Calculated properties

formula  space group  case  functional  remark  result  lab value
SiS$_2$  P3$_2$21  under 3 GPa  r2SCAN  -  volume per atom 20.2 Å^3/atom  SiS2 (I-42d) at ambient pressure: volume 21.34 Å³/atom (diffraction)
YbOCl  R$\bar{3}$m  -  HSE06+D3(BJ)  -  volume per atom 17.9 Å^3/atom  -
TaNb$_2$Te$_6$H$_3$  Cm  -  SCAN+rVV10  doubtful  average electron effective mass 0.43 m_e  -
Pb2Zn2STe2Se  Pm  -  r2SCAN  without LO-TO splitting  top zone-centre optical mode 270 1/cm  -
Al$_3$PAsSb  C222  -1% uniaxial deformation along [010]  PBEsol  -  calculated lowest direct bandgap 1.044 eV  -
HfCuNi  I4mm  on the lattice of HfPdNi  AM05  -  electronic DOS in a window of about ±0.2 eV centered on the Fermi energy 0.415 states/eV per atom; Fermi velocity averaged over the Fermi surface 4.722 10⁵ m/s  -
Mg2ZnO3  I4/mmm  at 16 GPa  HSE03  -  calculated band gap 4.53 eV  -
HfPdZn$_2$  F$\bar{4}$3m  -  HSE06  -  elastic modulus C$_{44}$ 63.04 GPa; Poisson's ratio (Voigt–Reuss–Hill average) 0.388  -
Au$_3$GaBi$_2$  I4/mmm  -  SevenNet-0 (machine-learned potential)  without LO-TO splitting  top zone-centre optical mode 210 1/cm  -
In$_2$GaAl$_3$P$_6$  C222  -  PBEsol  -  average electron effective mass 0.37 m_e  -
SrAuCuGe2  I-4m2  +1.5% biaxial strain in the (001) plane  PBEsol  without LO-TO splitting  top zone-centre optical mode 214 1/cm  -
MgZn$_3$STe$_3$  Pm  -  HSE06  -  volume per atom 27.6 Å^3/atom  -
MgTiNi$_2$  Fm$\bar{3}$m  -  EAM (force field)  -  B$_0$ 131 GPa  -
Hf$_2$Au$_3$Zn  P4mm  -  OFR2  -  electronic DOS in a window of about ±0.2 eV centered on the Fermi energy 0.735 states/eV per atom  -
HgZn5S4Te2  Cm  -  HSE06  without LO-TO splitting  top zone-centre optical mode 312 1/cm  -
YBS$_3$  C2/m  -  HSE06  -  volume per atom 18.1 Å^3/atom  -
Li$_2$SnO$_3$  Cmc2$_1$  -  r2SCAN  -  average lattice thermal conductivity at 300 K 6.304 W m⁻¹ K⁻¹; κ$_l$,avg (300 K, no isotope scattering) 6.416 W m⁻¹ K⁻¹  -
Ti$_2$Rh$_2$AsP  P$\bar{4}$m2  -  SevenNet-0 (machine-learned potential)  -  B$_0$ 149 GPa  -
Zn$_4$SeS$_2$Te  Cm  +3.6% uniaxial deformation along [100]  PBEsol  -  strain-induced change in total energy 6.860 meV/atom; uniaxial tensile stress (negative in compression) 2.801 GPa  -
hexagonal AgNTi3  P63/mmc, no. 194  -  r2SCAN  -  calculated band gap 0.00 eV  -
MgMnGe  P4/nmm  -  rev-vdW-DF2  -  magnetization M 0.66 Bohr magnetons per atom  -
BaSr$_2$In  I4/mmm  -  HISS  -  lowest Γ-point phonon frequency excluding acoustic modes (imaginary reported as negative) 45.64 1/cm  -
BaGaTaO$_5$  C2/c  -  HSE06+BSE  -  lowest direct exciton binding energy 0.700 eV; refractive index n at 589 nm with electron-hole interaction 2.139  -
AlBN2  P-4m2  -  HSEsol  -  calculated band gap 4.31 eV  -